DFT (r2SCAN) run on Mn1 Pt3 (space group P6_3/mmc) finished: shear modulus = 73.1 GPa, Young's modulus = 197 GPa, Poisson ratio = 0.35, density = 17.6 g/cm³, hydrostatic bulk modulus = 219 GPa, universal anisotropy index = 0.33
DFT (r2SCAN) run on Fe1 Ga2 Se4 (space group P-42m) finished: shear modulus = 26.4 GPa, Young's modulus = 66.8 GPa, Poisson ratio = 0.26, density = 5.00 g/cm³, hydrostatic bulk modulus = 47.1 GPa, universal anisotropy index = 1.1
DFT (r2SCAN) run on Cu1 Ge2 Ru1 Sr1 (space group I-4m2) finished: shear modulus = 36.4 GPa, Young's modulus = 93.2 GPa, Poisson ratio = 0.28, density = 6.94 g/cm³, hydrostatic bulk modulus = 67.9 GPa, universal anisotropy index = 2.1
r²SCAN+rVV10 run on C11H9NO4 (space group P2_1) finished: shear modulus = 5.2 GPa, Young's modulus = 13.9 GPa, Poisson ratio = 0.34, density = 1.56 g/cm³, hydrostatic bulk modulus = 13.7 GPa, universal anisotropy index = 6.2
DFT (r2SCAN) run on Yb (space group Im-3m) finished: shear modulus = 16.6 GPa, Young's modulus = 39.7 GPa, Poisson ratio = 0.20, density = 8.52 g/cm³, hydrostatic bulk modulus = 21.8 GPa, universal anisotropy index = 2.2 [measured: Yb (Fm-3m): shear modulus 9.9 GPa (CRC handbook value); Yb (fcc, Fm-3m): Poisson's ratio 0.207, density 6.972 g/cm³, bulk modulus 13.27 GPa; Yb (β): Young's modulus 23.9 GPa (298 K)]
DFT (r2SCAN) run on Hf1 Mo1 Sn4 (space group I4/mcm) finished: shear modulus = 64.6 GPa, Young's modulus = 161 GPa, Poisson ratio = 0.25, density = 9.15 g/cm³, hydrostatic bulk modulus = 105 GPa, universal anisotropy index = 0.04
DFT (r2SCAN) run on NiPdBi2 (space group P-3m1) finished: shear modulus = 31.4 GPa, Young's modulus = 85.2 GPa, Poisson ratio = 0.36, density = 11.6 g/cm³, hydrostatic bulk modulus = 100 GPa, universal anisotropy index = 0.71
DFT (r2SCAN) run on Ag3 Au2 Mg3 (space group Pmmm) finished: shear modulus = 23.6 GPa, Young's modulus = 65.0 GPa, Poisson ratio = 0.38, density = 9.35 g/cm³, hydrostatic bulk modulus = 89.2 GPa, universal anisotropy index = 12
DFT (r2SCAN) run on LaMg4Al2 (space group Cmmm) finished: shear modulus = 31.4 GPa, Young's modulus = 77.7 GPa, Poisson ratio = 0.24, density = 2.90 g/cm³, hydrostatic bulk modulus = 49.1 GPa, universal anisotropy index = 0.94
DFT (r2SCAN) run on Sc3 Zn4 Zr1 (space group P4/mmm) finished: shear modulus = 50.2 GPa, Young's modulus = 127 GPa, Poisson ratio = 0.26, density = 5.49 g/cm³, hydrostatic bulk modulus = 89.1 GPa, universal anisotropy index = 1.5
DFT (r2SCAN) run on Hf1 Mo1 Ta1 (space group Imma) finished: shear modulus = 63.8 GPa, Young's modulus = 172 GPa, Poisson ratio = 0.35, density = 13.4 g/cm³, hydrostatic bulk modulus = 185 GPa, universal anisotropy index = 0.11
DFT (r2SCAN) run on Pt2 Y5 (space group C2/c) finished: shear modulus = 19.4 GPa, Young's modulus = 52.8 GPa, Poisson ratio = 0.36, density = 7.25 g/cm³, hydrostatic bulk modulus = 63.6 GPa, universal anisotropy index = 1.4
DFT (r2SCAN) run on Ta6 W1 (space group C2/m) finished: shear modulus = 72.2 GPa, Young's modulus = 195 GPa, Poisson ratio = 0.35, density = 17 g/cm³, hydrostatic bulk modulus = 214 GPa, universal anisotropy index = 0.04
r²SCAN+rVV10 run on Se5 Si1 Y5 (space group C2/m) finished: shear modulus = 44.1 GPa, Young's modulus = 109 GPa, Poisson ratio = 0.23, density = 5.04 g/cm³, hydrostatic bulk modulus = 66.7 GPa, universal anisotropy index = 0.79
r²SCAN+U run on Mg3Mn5O4(BO3)4 (space group P1) finished: shear modulus = 65.7 GPa, Young's modulus = 169 GPa, Poisson ratio = 0.29, density = 3.88 g/cm³, hydrostatic bulk modulus = 127 GPa, universal anisotropy index = 0.82
DFT (r2SCAN) run on Cu1 Rh1 Zn6 (space group Pmm2) finished: shear modulus = 50.9 GPa, Young's modulus = 135 GPa, Poisson ratio = 0.33, density = 8.70 g/cm³, hydrostatic bulk modulus = 130 GPa, universal anisotropy index = 0.40
r²SCAN+rVV10 run on Al1 Cu2 In1 Te4 (space group I-42m) finished: shear modulus = 24.0 GPa, Young's modulus = 63.0 GPa, Poisson ratio = 0.31, density = 5.70 g/cm³, hydrostatic bulk modulus = 55.7 GPa, universal anisotropy index = 0.77
DFT (r2SCAN) run on Co2 Mn1 Mo1 (space group P4/mmm) finished: shear modulus = 104 GPa, Young's modulus = 266 GPa, Poisson ratio = 0.28, density = 8.74 g/cm³, hydrostatic bulk modulus = 200 GPa, universal anisotropy index = 0.26
DFT (r2SCAN) run on Mo1 Ta6 W1 (space group I4/mmm) finished: shear modulus = 55.4 GPa, Young's modulus = 153 GPa, Poisson ratio = 0.38, density = 16.3 g/cm³, hydrostatic bulk modulus = 221 GPa, universal anisotropy index = 0.09
r²SCAN+rVV10 run on Ag1 Al1 Hg2 Se4 (space group I-42m) finished: shear modulus = 14.2 GPa, Young's modulus = 39.2 GPa, Poisson ratio = 0.38, density = 6.66 g/cm³, hydrostatic bulk modulus = 56.4 GPa, universal anisotropy index = 1.1
DFT (r2SCAN) run on YPt7 (space group Fm-3m) finished: shear modulus = 59.8 GPa, Young's modulus = 165 GPa, Poisson ratio = 0.38, density = 18.6 g/cm³, hydrostatic bulk modulus = 222 GPa, universal anisotropy index = 0.38
DFT (r2SCAN) run on DyCo4B (space group P6/mmm) finished: shear modulus = 78.0 GPa, Young's modulus = 203 GPa, Poisson ratio = 0.30, density = 9.27 g/cm³, hydrostatic bulk modulus = 169 GPa, universal anisotropy index = 0.07
DFT (r2SCAN) run on Mn1 Se4 Ti2 (space group C2/m) finished: shear modulus = 39.5 GPa, Young's modulus = 97.7 GPa, Poisson ratio = 0.24, density = 5.39 g/cm³, hydrostatic bulk modulus = 61.7 GPa, universal anisotropy index = 0.18
DFT (r2SCAN) run on Mo2GaC (space group P-6m2) finished: shear modulus = 119 GPa, Young's modulus = 303 GPa, Poisson ratio = 0.27, density = 8.72 g/cm³, hydrostatic bulk modulus = 224 GPa, universal anisotropy index = 0.77 [measured: Mo2GaC (P63/mmc): density 8.79 g/cm³ (theoretical density from lattice parameters)]
DFT (r2SCAN) run on Sr3Mg6In5 (space group Immm) finished: shear modulus = 22.7 GPa, Young's modulus = 56.5 GPa, Poisson ratio = 0.25, density = 4.26 g/cm³, hydrostatic bulk modulus = 36.5 GPa, universal anisotropy index = 1.7
DFT (r2SCAN) run on Cr1 In1 S2 (space group Cm) finished: shear modulus = 19.1 GPa, Young's modulus = 46.5 GPa, Poisson ratio = 0.22, density = 4.43 g/cm³, hydrostatic bulk modulus = 21.4 GPa, universal anisotropy index = 3.1
DFT (r2SCAN) run on Rh1 Sc2 Sn6 (space group Cmmm) finished: shear modulus = 37.1 GPa, Young's modulus = 95.4 GPa, Poisson ratio = 0.29, density = 7.29 g/cm³, hydrostatic bulk modulus = 73.9 GPa, universal anisotropy index = 0.40
r²SCAN+rVV10 run on Ag1 Sb2 Se3 Te1 (space group R-3m) finished: shear modulus = 9.4 GPa, Young's modulus = 26.6 GPa, Poisson ratio = 0.42, density = 5.94 g/cm³, hydrostatic bulk modulus = 54.8 GPa, universal anisotropy index = 1.7
r²SCAN+rVV10 run on IrSF (space group P3m1) finished: shear modulus = 39.5 GPa, Young's modulus = 98.4 GPa, Poisson ratio = 0.25, density = 8.85 g/cm³, hydrostatic bulk modulus = 43.4 GPa, universal anisotropy index = 4.6
DFT (r2SCAN) run on Fe6 La1 Sn6 (space group P6/mmm) finished: shear modulus = 55.3 GPa, Young's modulus = 139 GPa, Poisson ratio = 0.26, density = 8.29 g/cm³, hydrostatic bulk modulus = 94.1 GPa, universal anisotropy index = 0.41
DFT (r2SCAN) run on Mo1 Pd5 Zn4 (space group P4/mmm) finished: shear modulus = 74.4 GPa, Young's modulus = 196 GPa, Poisson ratio = 0.31, density = 10.5 g/cm³, hydrostatic bulk modulus = 176 GPa, universal anisotropy index = 0.69
r²SCAN+U run on Mn3 O10 Se3 (space group C2/m) finished: shear modulus = 24.2 GPa, Young's modulus = 61.5 GPa, Poisson ratio = 0.27, density = 4.18 g/cm³, hydrostatic bulk modulus = 40.3 GPa, universal anisotropy index = 0.75